Crystal; Space group; Case; experiment; Theory; Remark; Result
SnCuMg2; P4/mmm; on the lattice of Mg2AuSn; -; r2SCAN+SOC; -; density of states within about 0.2 eV of the Fermi level 0.323 states/eV per atom
RhIrCuW; I-4m2; -; -; r2SCAN; -; "density 16.32 g/cm³; mean distance to the nearest neighbour 2.663 Å; lattice constant a 3.902 Å; lattice constant c 7.251 Å; mean distance from the Cu site to its 12 nearest neighbours 2.695 Å"
AuAlSr2; Amm2; -; -; r2SCAN; -; "density of states within about 0.2 eV of the Fermi level 0.729 states/eV per atom; mean Fermi velocity 4.088 10⁵ m/s; Drude plasma energy (mean over directions) 3.804 eV; resistivity times mean free path, ρλ (mean over directions) 18.69 10⁻¹⁶ Ω m²"
Lu2C3N6; R-3c; -; volume 15.13 Å³/atom (293 K, diffraction); PBEsol; -; volume 15 Å³ per atom
TiMoCN; P2/m; -; -; PET-OMat-S (machine-learned potential); -; lowest optical phonon at the zone centre (negative if imaginary) -254.0 cm⁻¹
TiAg2BaF8; P2/m; +1.5% biaxial strain in the (100) plane; -; HSE06; -; calculated band gap 3.9 eV
SnS2; P2_1/c; -; SnS2 (P-3m1): smallest direct gap 2.88 eV (optical measurement); r2SCAN+rVV10; -; calculated smallest direct gap 2.082 eV
BeO2; Pa-3; +1% biaxial strain in the (001) plane; -; r2SCAN+D3(BJ)-ATM; -; "lowest optical phonon at the zone centre (negative if imaginary) 306.1 cm⁻¹; mean electronic relative permittivity 3.519; long-wavelength refractive index (mean over directions) 1.876"
Al4Pt2MoTa; Pmmm; -; -; r2SCAN; -; density of states within about 0.2 eV of the Fermi level 0.534 states/eV per atom
Au4Cu3; I4/mmm; -; -; r2SCAN; without LO-TO splitting; top optical phonon 209 cm⁻¹
InPb3O; Pm-3m; -; -; PBEsol; -; energy of formation -0.3 eV per atom
Hg2Cu4SiGeS8; Pm; +1% uniaxial strain along [100], other dimensions held; -; PBEsol; without LO-TO splitting; top optical phonon 488 cm⁻¹
AgRbSe; P4/nmm; -; -; LDA; -; lowest optical phonon at the zone centre (negative if imaginary) 26.45 cm⁻¹
Be4Ra2As3P; Amm2; -; -; PBEsol; -; volume 19 Å³ per atom
Sn4S7Se; Cm; -; -; r2SCAN+D3(BJ); without LO-TO splitting; top optical phonon 356 cm⁻¹
MnSbO2I; P2_1/m; on the lattice of CdSbO2I; -; PBEsol; -; net moment 1.0 μB per atom